DFT results

crystal & space group & case & expt. & theory & remark & result \\
\hline
KRhSe2 & R3m & - & - & r2SCAN & without LO-TO splitting & top zone-centre optical mode 229 cm-1 \\
Zn$_4$HgTe$_5$ & R3m, no. 160 & using the Cd$_4$HgTe$_5$ cell parameters & - & PBEsol & - & lowest optical phonon frequency at Γ (imaginary shown as negative) 23.62 cm-1 \\
Nb$_2$Ni & I4/mcm, no. 140 & - & - & PET-OMat-S (machine-learned potential) & - & polycrystalline shear modulus in the Voigt-Reuss-Hill approximation 58.35 GPa; Young's modulus E in the Hill approximation 158.5 GPa; C$_{11}$ 261.2 GPa; C$_{12}$ 152.5 GPa; C$_{13}$ 139.6 GPa; C$_{33}$ 289.2 GPa \\
BaPtAl$_3$ & I4mm, no. 107 & - & - & MACE-MPA-0 (machine-learned potential) & - & ΔH$_f$ -0.61 eV/atom \\
PdPbBr$_6$ & R-3m, no. 166 & - & - & r2SCAN & doubtful & static dielectric constant 15.3 \\
Ta$_2$V$_3$Co & R-3m, no. 166 & - & - & HSE06 & - & average volume per atom 14.1 Å³/atom \\
ZrS$_2$ & R-3m, no. 166 & (0001) biaxial strain, ε = -1% & unstrained ZrS2 (P-3m1): highest zone-centre phonon 335 cm⁻¹ (Raman at room temperature) & PET-OMAD-S+D3(BJ) (machine-learned potential) & without LO-TO splitting & top zone-centre optical mode 361 cm-1 \\
Sr$_3$V$_2$O$_6$ & I4/mmm, no. 139 & - & - & r2SCAN+rVV10 & - & average volume per atom 13.4 Å³/atom \\